Simulation summary

Compound, Space group, Case, measured, Theory, Remark, Result
monoclinic W3Mo2Ru3, "Pm, monoclinic", -, -, LDA, -, density of states within about 0.2 eV of the Fermi level 1.015 states/eV per atom
orthorhombic TiCr2NbO8, "C222, orthorhombic", pressure: 6 GPa, -, v2-sregTM, -, magnetic moment 0.42 μB/atom
rhombohedral KTlI2, "R-3m, rhombohedral", -, -, r²SCAN, -, elastic constant C33 18.87 GPa; elastic constant C44 11.50 GPa; Poisson's ratio (Hill average) 0.304; longitudinal speed of sound in a polycrystal 2.209 km/s; transverse speed of sound in a polycrystal 1.171 km/s; elastic Debye temperature 110.0 K
orthorhombic LiMoPO, "Pmma, orthorhombic", (100) in-plane biaxial strain of -2.4%, -, OFR2, "doubtful: the k-mesh, or the interpolation on it, may be too coarse", density of states within about 0.2 eV of the Fermi level 0.616 states/eV per atom
orthorhombic CrCo2, "Pnma, orthorhombic", lattice parameters set to CrRh2 values, -, MACE-MPA-0 (machine-learned potential), -, shear modulus (Hill average) 47.44 GPa; Young's modulus (Hill average) 102.4 GPa; Poisson's ratio (Hill average) 0.080; longitudinal speed of sound in a polycrystal 3.845 km/s; transverse speed of sound in a polycrystal 2.598 km/s; elastic Debye temperature 355.6 K
P, Immm, at 4 GPa, "P (Cmce) at ambient pressure: volume = 19.03 Å³/atom (293 K, diffraction)", optB88-vdW, -, volume 15.5 Å³/atom
orthorhombic MnAl6, -, -, -, PBEsol, -, density of states within about 0.4 eV of the Fermi level 0.342 states/eV per atom
TaP, I41md, +1.5% biaxial strain in the (100) plane, -, SCAN, -, volume 15.8 Å³/atom
tetragonal Hf3VCo4, "P4/mmm, tetragonal", (001) in-plane biaxial strain of +2%, -, r²SCAN, doubtful, volume 15.3 Å³/atom
NbSn2, Fddd, -, volume = 22.19 Å³/atom (diffraction), PET-MAD-S 1.6 (machine-learned potential), -, volume 22.4 Å³/atom
tetragonal IrNi4, "I4/mmm, tetragonal", -, -, SevenNet-l3i5 (machine-learned potential), -, elastic constant C44 124.5 GPa; Poisson's ratio (Hill average) 0.328; longitudinal speed of sound in a polycrystal 5.183 km/s; transverse speed of sound in a polycrystal 2.620 km/s; elastic Debye temperature 384.6 K
cubic NbAg7, "Fm-3m, cubic", -, -, PET-OMat-S (machine-learned potential), -, formation energy 0.27 eV/atom
tetragonal Y2PtZn, "P4/mmm, tetragonal", -, -, r²SCAN, -, theoretical band gap 0.00 eV
rhombohedral Sb6TeO12, "R-3, rhombohedral", -, -, HSE06, -, theoretical smallest direct gap 4.100 eV
orthorhombic Pd3Cu3Sn2, "Pmmm, orthorhombic", lattice parameters set to Ni3Cu3Sn2 values, -, rev-vdW-DF2, -, density of states within about 0.2 eV of the Fermi level 0.361 states/eV per atom
rhombohedral SiI3, "R-3, rhombohedral", -, "volume = 40.90 Å³/atom (173 K, diffraction)", rev-vdW-DF2, doubtful: two programs disagree under rev-vdW-DF2, volume 40.6 Å³/atom